DFT results

Q: What does RPBE give for MoCrTe6 (space group Fm-3m)?
A: The net spin moment is 0.26 μB per atom.

Task: estimate the PBE result for TiVCSn (space group No. 156) (pressure: 12 GPa).
Answer: net spin moment 0.09 μB per atom

Q: What does vdW-DF-cx give for FeNiI$_{4}$ (space group No. 12)?
A: The net spin moment is 1.00 μB per atom.

Q: What does r2SCAN give for tetragonal perovskite monostrontium ruthenate (space group No. 140)?
A: The net spin moment is 0.41 μB per atom.
In experiments on SrRuO3 (orthorhombic perovskite, Pnma), the saturation moment per atom is 0.32 μB (single crystal, magnetization).